Simulation summary

## BiSi3 in Im-3m, +2% biaxial strain in the (001) plane, other dimensions held
r2SCAN results
density of states within about 0.2 eV of the Fermi level: 0.540 states/eV per atom
energy relative to the unstrained cell: 9.957 meV/atom
mean in-plane stress, positive in tension: 3.724 GPa

## Hf2Zr2C3As in R-3m
r2SCAN results
density of states within about 0.2 eV of the Fermi level: 0.176 states/eV per atom

## ordered Hf0.5Ti0.5Si in P21/m, -1% uniaxial strain along [010]
LDA results
density of states within about 0.2 eV of the Fermi level: 0.278 states/eV per atom
energy relative to the unstrained cell: 1.139 meV/atom
uniaxial stress, positive in tension: -2.092 GPa

## Nb2O3Se in P3m1, -1.5% biaxial strain in the (0001) plane
LDA results
density of states within about 0.2 eV of the Fermi level: 1.030 states/eV per atom

## CrMoC2 in R-3m
LDA results
density of states within about 0.2 eV of the Fermi level: 0.717 states/eV per atom
mean Fermi velocity: 3.105 10⁵ m/s
spin polarisation near the Fermi level: 33.01 %
largest spin moment on one atom: 1.342 μB

## CoNi3Ge2Si2 in Pm
r2SCAN results
density of states within about 0.2 eV of the Fermi level: 0.285 states/eV per atom

## VMoN2 in P-3m1
LDA results
density of states within about 0.2 eV of the Fermi level: 0.464 states/eV per atom
mean Fermi velocity: 4.963 10⁵ m/s

## B2 AlIr in Pm-3m, on the lattice of AlCu
LAK results
remark: doubtful
density of states within about 0.2 eV of the Fermi level: 0.206 states/eV per atom

## BaTi2Sb2S in P4/mmm
LDA results
density of states within about 0.2 eV of the Fermi level: 1.137 states/eV per atom
largest spin moment on one atom: 0.000 μB

## hcp Cu in P63/mmc
PBE results
density of states within about 0.2 eV of the Fermi level: 0.330 states/eV per atom
mean Fermi velocity: 9.741 10⁵ m/s

## ZrTa4C5 in C2/m, -1.2% biaxial strain in the (001) plane
PBE results
density of states within about 0.2 eV of the Fermi level: 0.286 states/eV per atom
energy relative to the unstrained cell: 7.348 meV/atom
mean in-plane stress, positive in tension: -8.561 GPa

## Pb2SbAuTe5 in P3m1
rev-vdW-DF2 results
density of states within about 0.2 eV of the Fermi level: 0.679 states/eV per atom

## B2 RuAl in Pm-3m
PBEsol results
density of states within about 0.2 eV of the Fermi level: 0.773 states/eV per atom
mean Fermi velocity: 5.719 10⁵ m/s

## ordered Hf0.5Zr0.5 in P-6m2
PBEsol results
density of states within about 0.2 eV of the Fermi level: 0.865 states/eV per atom
mean Fermi velocity: 3.229 10⁵ m/s

## ordered W0.5Mo0.5N in P3m1, -0.75% biaxial strain in the (11-20) plane
AM05 results
density of states within about 0.2 eV of the Fermi level: 0.637 states/eV per atom
energy relative to the unstrained cell: 2.062 meV/atom
mean in-plane stress, positive in tension: -3.741 GPa

## rock-salt YSe in Fm-3m, at 1.5 GPa
PBEsol results
density of states within about 0.2 eV of the Fermi level: 0.484 states/eV per atom
mean Fermi velocity: 8.654 10⁵ m/s
melting point: 2493 K
expt.: YSe (Fm-3m) at ambient pressure: melting point 2390 K (polycrystal, visual polythermal analysis)

## Li2CdGe in Fm-3m
LDA results
density of states within about 0.2 eV of the Fermi level: 0.330 states/eV per atom

## MnNiAl4 in I4/mmm
PBE results
density of states within about 0.2 eV of the Fermi level: 0.355 states/eV per atom

## ordered Ta0.5Nb0.5STe in P3m1
r²SCAN+D3(BJ) results
density of states within about 0.2 eV of the Fermi level: 1.005 states/eV per atom

## delafossite AgCrO2 in R-3m
PBE results
density of states within about 0.2 eV of the Fermi level: 0.593 states/eV per atom
mean Fermi velocity: 1.683 10⁵ m/s
spin polarisation near the Fermi level: 84.98 %
largest spin moment on one atom: 1.925 μB

## Zn3PBi in Pmm2, +1.6% biaxial strain in the (001) plane
PBEsol results
density of states within about 0.2 eV of the Fermi level: 0.237 states/eV per atom
mean in-plane stress, positive in tension: 0.792 GPa

## L12 YAl3 in Pm-3m
PBEsol results
density of states within about 0.2 eV of the Fermi level: 0.317 states/eV per atom
mean Fermi velocity: 7.772 10⁵ m/s

## HfS2 in P-3m1, on the lattice of NbS2
PBE+D3(BJ) results
density of states within about 0.2 eV of the Fermi level: 0.112 states/eV per atom

## Ge2CTe6 in C222
PBEsol results
remark: doubtful
density of states within about 0.2 eV of the Fermi level: 0.170 states/eV per atom